DFT results

Q: What does vdW-DF-C09 give for the SnHf8 (100) surface (I4/mmm) (film thickness 4.7 Å)?
A: The calculated band gap is 0.00 eV.

Task: estimate the DFT (LDA) result for the InCd2NaS4 (100) surface (I-42m) (film thickness 15.1 Å).
Answer: calculated band gap 0.99 eV

Task: estimate the DFT-HSE06 result for SnCs2Br4I2 (I4/mmm).
Answer: calculated band gap 1.94 eV
As measured, SnCs2Br4I2 (alloy, Fm-3m) has an optical gap of 1.63 eV (film, UV-vis-NIR absorption edge).

Task: estimate the DFT (LDA) result for the SnSrS2 (010) surface (Cm) (film thickness 11.7 Å).
Answer: calculated band gap 1.46 eV